First-principles data

vdW-DF-cx predicts that La3Pt4ZnCd3 [Cm, monoclinic] (remark: doubtful: it includes the strain energy of another functional's geometry) has an energy of mixing from La3Pt4Zn4 and La3Pt4Cd4 in the Immm structure of 3.587 meV/atom.
HSE gives Bi2S2Se [Immm, orthorhombic] a volume of 30.0 Å³/atom.
r²SCAN gives a (110)-oriented surface of RuPt5Pd4 [P4/mmm, tetragonal] (3.9 Å thin film) a surface energy of 2.07 J/m2.
HSE06@PBE predicts that a (11-20)-oriented surface of germanium monosulfide [R3m, rhombohedral] (5.6 Å thin film) has a calculated smallest direct gap of 1.239 eV. Experiment gives bulk GeS (Pnma) a smallest direct gap of 1.6 eV (single crystal, room-temperature absorption).
HISS gives the (10-10) surface of Sc2Zr3N4 [P-3m1] (8.3 Å film) a density of states within about 0.2 eV of the Fermi level of 0.290 states/eV per atom.
HSE gives the point defect F_{O} (next to 2 Al and 1 As) in aluminum arsenate [Cmmm, orthorhombic] (substituted fraction x = 1/32) (remark: doubtful: it includes the strain energy of another functional's geometry) a substitution energy of 0.92 eV.
r2SCAN+D3(BJ)-ATM predicts that a neutral S vacancy (next to 4 Hg) in Hg3Zn3S2Se4 [P3m1] (48-atom cell, from the pure elements) has a defect formation energy of 1.29 eV.
HSE predicts that Cu2NiGeO5 [C2/m, monoclinic] has a largest spin moment on one atom of 1.734 μB.
r2SCAN+D3(BJ) predicts that a nanosheet of ordered MoS1.5Se0.5 [Pmc21, orthorhombic] (3 ML) has a calculated smallest direct gap of 0.986 eV.
optPBE-vdW predicts that LuAu3 [Pmmn, orthorhombic] has a volume of 19.8 Å³/atom.
HSE predicts that LaScRhSi2 [I-4m2, tetragonal] has a density of states within about 0.4 eV of the Fermi level of 0.336 states/eV per atom.
SCAN+rVV10 predicts that the point defect Pd_{Ta} (site 1 of 2) in triclinic bismuth tantalate (substituted fraction x = 1/4) has a net spin moment of the cell of 1 μB and a largest spin moment on one atom of 0.243 μB.